{"compound": "Al5 As5 Ga1 P1", "space_group": "No. 156", "method": "SevenNet-l3i5 (machine-learned potential)", "K0 [GPa]": 80}
{"compound": "La4 Mn1 Na1 O8", "space_group": "No. 65", "method": "PBE+U", "heat of formation [eV atom⁻¹]": -3.23}
{"compound": "wurtzite AlSb", "space_group": "No. 186", "system": "(101̄0)-plane biaxial strain: -0.75%", "method": "PET-MAD-S 1.6+D3(BJ) (machine-learned potential)", "lowest zone-centre optic mode frequency (negative when imaginary) [1/cm]": 46.33}
{"compound": "rutile MoO₂", "system": "+2.4% axial strain in the [001] direction", "experimental value": "unstrained MoO2 (P21/c): density 6.47 g/cm³ (given as specific gravity); unstrained MoO2 (P42/mnm): a = 4.847, c = 2.814 Å (diffraction)", "method": "PBE", "a-axis lattice constant [Å]": 4.629, "cell length c [Å]": 3.273, "density [g/cm3]": 6.058, "average distance from each atom to its closest neighbor [Å]": 2.007, "minimum first-shell coordination distance d_min of Mo [Å]": 2.007, "largest Mo–ligand distance in the first coordination shell [Å]": 2.069}
{"compound": "Br2 Ca1", "system": "nanosheet", "method": "PBE0@PBE", "computed minimum direct band gap [eV]": 7.279}
{"compound": "ordered AlP₀.₅As₀.₅", "space_group": "No. 156", "system": "-1% axial strain in the [0001] direction", "method": "PET-MAD-S 1.6 (machine-learned potential)", "total energy per atom referenced to zero strain [meV/atom]": 0.968, "σ (uniaxial, tension positive) [GPa]": -1.471}
{"compound": "ordered GaTe₀.₂₅Se₀.₇₅", "space_group": "No. 156", "method": "PET-OMat-S+D3(BJ) (machine-learned potential)", "remark": "without LO-TO splitting", "highest phonon wavenumber at q = 0 (without LO–TO splitting) [1/cm]": 293}
{"compound": "Ge1 Sb2 Se2 Te2", "system": "nanosheet", "method": "r2SCAN", "remark": "doubtful: it includes the strain energy of another functional's geometry", "heat of formation [eV atom⁻¹]": -0.14}